DFT results

According to HSE06+D3, PF3 [Ama2] ((100) biaxial strain, ε = -1.5%) has a cell volume per atom of 17.9 Å³/atom. At the DFT (PBEsol) level, FeIr6Cu [P4/mmm] shows a cell volume per atom of 13.5 Å³/atom. According to rVV10, C10H8Br2Cl2Sb2Pt [P-1] has a cell volume per atom of 14.8 Å³/atom. According to r2SCAN meta-GGA, Sr3CdO4 [Pm-3m] has a cell volume per atom of 16.2 Å³/atom. According to rVV10, Ta3ReS6Se2 [Imm2] (+3% biaxial strain in the (010) plane) has a cell volume per atom of 21.0 Å³/atom. According to DFT (PBEsol), Zr3VMoC5 [Cm] has a cell volume per atom of 11.3 Å³/atom. According to MACE-MPA-0 (machine-learned potential), Mn4N [Pm-3m] has a cell volume per atom of 10.4 Å³/atom. When it is measured, the volume is 11.57 Å³/atom (diffraction). According to r2SCAN meta-GGA, HfO2 [P42/nmc] (uniaxial strain ε = -1.6% along [110]) has a cell volume per atom of 10.8 Å³/atom. Measurements on unstrained HfO2 (P21/c) find a volume of 11.53 Å³/atom (diffraction). According to PET-MAD-S 1.6 (machine-learned potential), MgZr3O [Cmcm] has a cell volume per atom of 18.5 Å³/atom. According to r2SCAN meta-GGA, ordered ZnSe0.125Te0.875 [Pmm2] has a cell volume per atom of 27.8 Å³/atom. At the HSE06 hybrid DFT level, ordered PbMgS0.5Se1.5 [P4mm] (at 1.5 GPa) shows a cell volume per atom of 24.0 Å³/atom. At the r2SCAN meta-GGA level, MgIn7La4Pt2Li2 [P1] ((001) biaxial strain, ε = -0.5%) shows a cell volume per atom of 24.0 Å³/atom. At the r2SCAN meta-GGA level, Mn3Al2Si [Cmmm] (remark: doubtful: it relaxed to a cell whose proportions differ from the given one's by over 8%) shows a cell volume per atom of 12.7 Å³/atom. According to rVV10, C6N6O3 [P21] ((001) biaxial strain, ε = +1.5%) has a cell volume per atom of 12.9 Å³/atom. According to HSE06 hybrid DFT, BaNa2GeSSe3 [P1] has a cell volume per atom of 26.5 Å³/atom. At the HSE06 hybrid DFT level, Gd2Ag2In [P4/mbm] shows a cell volume per atom of 24.9 Å³/atom. At the r2SCAN meta-GGA level, Sr2ZnPBi [Cmc21] shows a cell volume per atom of 29.2 Å³/atom. At the PBEsol+D3(BJ) level, Hf2NbMo3 [R-3m] shows a cell volume per atom of 17.4 Å³/atom. At the vdW-DF2 level, Ta2Co2AlSb [I-42d] shows a cell volume per atom of 17.8 Å³/atom. At the r2SCAN+D3(BJ) level, ordered Si0.5Ge0.125Sn0.375 [P3m1] shows a cell volume per atom of 25.5 Å³/atom. According to N12-SX, MgCo2Sn [P4/mmm] has a cell volume per atom of 13.7 Å³/atom. At the BEEF-vdW level, Zr3Mo2C2N3 [R3m] (at 5 GPa) shows a cell volume per atom of 11.6 Å³/atom. According to HSE06 hybrid DFT, Sc3Cu4 [I4/mmm] has a cell volume per atom of 16.7 Å³/atom. According to r2SCAN meta-GGA, cubic perovskite CaSnO3 [Pm-3m] has a cell volume per atom of 13.0 Å³/atom. When it is measured, the volume is 10.97 Å³/atom (diffraction).